DFT results

Compound  Symmetry  System  Theory  Remark  Result  lab value
Mg2SeS  R-3m, No. 166  -  r²SCAN  -  D_calc 3.48 g/cm3; energy above the convex hull of competing phases 19 meV atom⁻¹; cohesive energy per atom 3.78 eV atom⁻¹  -
Zr2HfN4(101) slab  Pnma, No. 62  -  r²SCAN  -  surface energy γ 1.43 J m-2  -
Y5UN6  C2/m  -  PBEsol  -  formation enthalpy -1.81 eV atom⁻¹  -
Tc2HfSb  Fm-3m, No. 225  -  r²SCAN+rVV10  -  D_calc 12.39 g/cm3; energy above the convex hull of competing phases 12 meV atom⁻¹; cohesive energy per atom 6.08 eV atom⁻¹; electronic DOS g(EF) 0.57 per eV per atom  -
Pd15RuB8  Cm, No. 8  -  r²SCAN  -  modulus of rigidity 51 GPa; modulus of elasticity in tension 139 GPa  -
TaNb4Ni4P4  I4/m  -  r²SCAN  -  Wulff shape elongation 1.07; degree of flatness of the equilibrium particle shape 1; Wulff area fraction of the main facet family 26 %; Wulff-averaged surface energy 2.19 J m-2; E_form (5 nm NP) -0.691 eV atom⁻¹; Wadell sphericity of the Wulff polyhedron 0.96  -
ZnCu2Sr2O2S2  I4/mmm, No. 139  -  the study of doping limits (r²SCAN, against HSE06's band edges)  -  n-type Fermi-level pinning position below the conduction band edge 1.51 eV; p-type doping limit relative to the valence band maximum 0.32 eV; minimum of the electron and hole doping limits 0.32 eV  -
NbScSb  I4/mmm, No. 139  -  r²SCAN+rVV10  -  formation enthalpy -0.73 eV atom⁻¹  -
RhLaTeO6(11-24) slab  P-31c, No. 163  -  r²SCAN  -  surface energy γ 1.37 J m-2  -
cubic SnRb2Br6  -  -  r²SCAN+rVV10  -  D_calc 4.30 g/cm3; energy above the convex hull of competing phases -103 meV atom⁻¹; cohesive energy per atom 2.96 eV atom⁻¹  -
FeNi3Be2  P4/mmm  -  r²SCAN  -  cell volume per atom 9.5 A^3/atom  -
K2NaAlF6  Fm-3m  -  r²SCAN  -  cell volume per atom 13.2 A^3/atom  volume 13.36 Å³/atom (diffraction)
In2MgPr3  P-3m1, No. 164  -  r²SCAN  -  cell volume per atom 29.8 A^3/atom  -
Al5Mn3  I4/mmm, No. 139  -  r²SCAN  -  net magnetic moment μ 0.35 μ_B/atom  -
HfSiO4  I41/amd, No. 141  -  r²SCAN+rVV10  -  formation enthalpy -3.53 eV atom⁻¹  formation enthalpy -2050 kJ/mol (powder, 298 K, drop solution calorimetry)
Al2SeO6  P42/mnm  -  HSE06  -  cell volume per atom 8.8 A^3/atom  -
SnGeSi2  I-42d, No. 122  -  r²SCAN+rVV10  -  compression modulus 75 GPa  -
IrRuO4  Cmmm, No. 65  -  r²SCAN  -  modulus of rigidity 108 GPa; modulus of elasticity in tension 287 GPa  -
In3TlS5  C2/m, No. 12  -  r²SCAN+rVV10  -  D_calc 5.52 g/cm3; energy above the convex hull of competing phases -7 meV atom⁻¹; cohesive energy per atom 3.59 eV atom⁻¹  -
TiAs4O12  Pbcn, No. 60  -  HSE06  -  calculated energy gap 4.52 eV  -
RbAs  P212121  -  RPBE  relaxed again to a volume 13% larger than its try's  DFT-RPBE adsorption energy E_ads of H 0.31 eV; DFT-RPBE adsorption energy E_ads of O 0.10 eV; RPBE adsorption energy difference E_ads(H) − E_ads(O) 0.21 eV  -
SnPbO3(120) slab  I4/m, No. 87  -  r²SCAN  -  surface energy γ 0.38 J m-2  -
half-Heusler ZnNiSb  -  B interstitial defect  r²SCAN  -  effective volume of one added boron atom 17.2 Å3; change in total magnetic moment of the cell on adding one B atom 0.00 μB  -
InF3  Cmcm, No. 63  -  r²SCAN  -  net magnetic moment μ 0.00 μ_B/atom  -
ZnBeSi2As4  I-4, No. 82  Ge substitutional on As  r²SCAN, against HSE06's band edges  -  deepest defect level measured from the nearest band edge 0.24 eV; defect acceptor level above the valence band edge 0.24 eV; defect capture barrier Eb (classical) 2.52 eV; acceptor PL peak energy 1.34 eV  -
LiZnN  F-43m  -  r²SCAN+rVV10  -  modulus of rigidity 97 GPa; modulus of elasticity in tension 234 GPa  -
Cu2SiSeS2  Cmc21, No. 36  -  r²SCAN  -  net magnetic moment μ 0.00 μ_B/atom  -
Co4MnGe6  I-42m, No. 121  dilute limit of Sb doping  r²SCAN  -  enthalpy of dissolution per Sb atom 0.69 eV; enthalpy of dissolution per Sb atom at saturation 0.82 eV; volume change per Sb solute atom 7.2 Å3  -
Ir2Pr2Li  Immm, No. 71  -  PBEsol  -  formation enthalpy -0.44 eV atom⁻¹  -
Heusler MnRh2Ge(211) slab  Fm-3m, No. 225  -  r²SCAN  -  surface energy γ 1.77 J m-2  -
LaMg2Si2  P4/mmm  -  r²SCAN  -  D_calc 3.73 g/cm3; energy above the convex hull of competing phases -26 meV atom⁻¹; cohesive energy per atom 3.86 eV atom⁻¹; electronic DOS g(EF) 0.30 per eV per atom  -
NbSmN2  Pnma, No. 62  neutral N-site vacancy, N-rich limit  r²SCAN  -  E_f 3.14 eV  -